{"formula": "Pb5CdS6", "sg": "No. 164", "xc": "SevenNet-l3i5 (machine-learned potential)", "frequency of the lowest Γ-point optical mode (negative values denote imaginary frequencies) [cm-1]": 24.16}
{"formula": "Y6SbO12", "sg": "R-3", "xc": "PBEsol", "volume [Å³ per atom]": 13.4}
{"formula": "BaY2O3", "sg": "C2/m", "xc": "optPBE-vdW", "heat of formation [eV/atom]": -3.02}
{"formula": "Ti2Pt", "sg": "No. 139", "xc": "GAM", "frequency of the lowest Γ-point optical mode (negative values denote imaginary frequencies) [cm-1]": 169.4}
{"formula": "ordered Mg0.5Zn0.5Se0.25Te0.75", "sg": "No. 115", "xc": "r2SCAN0", "calculated Eg [eV]": 3.56}
{"formula": "GeO2", "sg": "No. 14", "observed": "GeO2 (P42/mnm): volume = 9.21 Å³/atom (diffraction)", "xc": "r2SCAN", "volume [Å³ per atom]": 14.9}
{"formula": "ZnAc2O4", "sg": "I4/mmm", "xc": "N12", "frequency of the lowest Γ-point optical mode (negative values denote imaginary frequencies) [cm-1]": 46.38}
{"formula": "Pt7Ag", "sg": "No. 225", "xc": "PBEsol", "volume [Å³ per atom]": 15.1}
{"formula": "ZnSc4As4S", "sg": "R3m", "xc": "r2SCAN", "heat of formation [eV/atom]": -1.06}
{"formula": "MgZn5S4Se2", "sg": "No. 156", "case": "ε_biax = -2% in the (0001) plane", "xc": "PBEsol+D3(BJ)", "volume [Å³ per atom]": 19.6}
{"formula": "Cd4SSeTe2", "sg": "P3m1", "xc": "PET-OMAD-S (machine-learned potential)", "heat of formation [eV/atom]": -0.46}
{"formula": "M-type LuTaO4", "sg": "C2/c", "case": "-0.5% uniaxial strain along [001]", "observed": "unstrained LuTaO4 (M'-type fergusonite, P2/a, P2/c): static permittivity = 16.2 (ceramic, 300 K, infrared reflectivity fit)", "xc": "PBEsol", "static dielectric constant": 19.9}
{"formula": "W5Ag", "sg": "No. 65", "xc": "EAM (force field)", "bulk modulus B [GPa]": 255}
{"formula": "L12 CrPt3", "sg": "No. 221", "xc": "LDA", "remark": "without LO-TO splitting", "ω_max(Γ) [cm-1]": 207}
{"formula": "PtNiO4", "sg": "No. 10", "xc": "HSE06+D3(BJ)", "calculated minimum vertical band gap [eV]": 1.790}
{"formula": "L12 MnZn3", "sg": "No. 221", "xc": "HSE06", "remark": "not the ground state; without LO-TO splitting", "ω_max(Γ) [cm-1]": 208}
{"formula": "I2Br", "sg": "No. 5", "case": "uniaxial [010] strain of +3%, laterally clamped", "xc": "r2SCAN+D3(BJ)", "average nearest-neighbor distance [Å]": 2.762, "shortest Br nearest-neighbour distance [Å]": 2.718, "longest center-to-vertex distance in the Br coordination polyhedron [Å]": 2.766}
{"formula": "WAg2Cu", "sg": "No. 123", "xc": "SG4", "volume [Å³ per atom]": 15.0}
{"formula": "TaWMo2Si8", "sg": "No. 47", "xc": "optPBE-vdW", "volume [Å³ per atom]": 14.1}
{"formula": "Bi6WO12", "sg": "R-3", "xc": "r2SCAN", "remark": "doubtful: two programs disagree under PBEsol", "static dielectric constant": 51.1}
{"formula": "KIF6", "sg": "No. 148", "xc": "r2SCAN", "orientationally averaged effective hole mass (harmonic average) [m_e]": 4.179}
{"formula": "Li2CdSnBr6", "sg": "No. 146", "xc": "PET-MAD-S 1.6 (machine-learned potential)", "volume [Å³ per atom]": 27.5}
{"formula": "ordered Ta4Al0.5Ga0.5Ge", "sg": "No. 89", "case": "ε_biax = +1.2% in the (001) plane", "xc": "r2SCAN", "strain along the (001) plane normal [%]": -0.827}
{"formula": "pyrophyllite dehydroxylate (Al2Si4O11)", "case": "ε_biax = +2.25% in the (001) plane", "xc": "TM", "calculated Eg [eV]": 4.12}